Simulation summary

Calculations on CuAu2RhO4 (R-3m) with DFT (r2SCAN) yield a V/N of 12 A^3/atom.
Calculations on monoclinic Ag1 S3 Se1 (C2, No. 5) with DFT-PBE yield a V/N of 30 A^3/atom.
Measurements on Lu1 O4 Ta1 (P2/c) find a volume of 11.92 Å³/atom (diffraction). With hybrid DFT (HSE06), we obtain for tetragonal Lu1 O4 Ta1 (I4₁/a, No. 88) a V/N of 12 A^3/atom.
Calculations on trigonal Cu1 F6 In1 (P-31c, No. 163) with DFT (r2SCAN) yield a V/N of 12 A^3/atom.
Calculations on monoclinic Cr1 Na2 O4 Ti1 (C2/m, No. 12) with r²SCAN+U yield a V/N of 11 A^3/atom.
Calculations on ThSn2Se4 (I-42d) with r²SCAN+rVV10 yield a V/N of 26 A^3/atom.
With r²SCAN+rVV10, we obtain for RbKBr2 (R-3m) a V/N of 37 A^3/atom.
In experiments on MgSiO3 (Pbca), the volume is 10.42 Å³/atom (diffraction). With hybrid DFT (HSE06), we obtain for high-pressure clinoenstatite (MgSiO3) (C2/c) a V/N of 10 A^3/atom.
Calculations on orthorhombic Ag1 Cs2 Cu1 O2 (Pnnm, No. 58) with DFT (r2SCAN) yield a V/N of 28 A^3/atom.
Calculations on monoclinic Cu2 Ni3 O5 (C2/m, No. 12) with DFT (r2SCAN) yield a V/N of 9 A^3/atom.
With DFT-PBE, we obtain for monoclinic Cd1 K1 Na1 Te2 (C2/m, No. 12) a V/N of 36 A^3/atom.
With DFT (r2SCAN), we obtain for ScRu3C (Pm-3m) a V/N of 13 A^3/atom.